Computed values

LiAuSb (No. 129) | BLYP | V/N: 24.7 Å^3/atom
HfRu$_{2}$N$_{3}$ (No. 164) | MACE-MPA-0 (machine-learned potential) (remark: doubtful: it relaxed to a cell whose proportions differ from the given one's by over 8%) | V/N: 10.6 Å^3/atom
ordered InP$_{0.5}$Sb$_{0.5}$ (No. 160), -1% isotropic strain within the (0001) plane | PET-OMat-S (machine-learned potential) | V/N: 30.9 Å^3/atom
Ti$_{2}$Mo$_{2}$CN (No. 119), +2.4% isotropic strain within the (100) plane | DFT (PBE) | V/N: 13.2 Å^3/atom
AuTlAsCl (No. 156), under 4 GPa pressure | rev-vdW-DF2 | V/N: 26.8 Å^3/atom
Cr$_{2}$HfCN$_{2}$ (No. 156) | DFT (PBE) | V/N: 10.0 Å^3/atom
Cu$_{2}$CoPtAl$_{4}$ (No. 65), -2% isotropic strain within the (100) plane | DFT (PBEsol) | V/N: 12.8 Å^3/atom
La$_{2}$CoIn$_{5}$Ga$_{5}$ (No. 119), +1% isotropic strain within the (100) plane | r2SCAN meta-GGA | V/N: 23.2 Å^3/atom
rock-salt ZrN | DFT (PBEsol) | V/N: 11.8 Å^3/atom [experimental value: volume = 11.99 Å³/atom (diffraction)]
3C-SiC, +1.5% isotropic strain within the (001) plane | EDIP (force field) | V/N: 10.6 Å^3/atom [experimental value: unstrained SiC (F-43m): volume = 10.35 Å³/atom (diffraction)]
Ta$_{2}$S$_{5}$ (No. 139) | DFT (PBE) | V/N: 34.4 Å^3/atom
InAlTe$_{3}$ (No. 194) | PET-OMat-S (machine-learned potential) | V/N: 32.5 Å^3/atom